How well do first-principles methods describe EuPo (Fm-3m)?

Volume
- calculated, DFT (PBEsol): 35.02 Å³/atom
- calculated, HSE12: 39.22 Å³/atom
- calculated, hybrid DFT (HSE06): 38.52 Å³/atom
- calculated, r2SCAN+rVV10: 37.09 Å³/atom
- calculated, DFT (r2SCAN): 37.69 Å³/atom
- experiment: 37.93 Å³/atom (diffraction)

Lattice constant a
- calculated, DFT (PBEsol): 6.544 Å
- experiment: 6.72 Å (NaCl type, 298 K)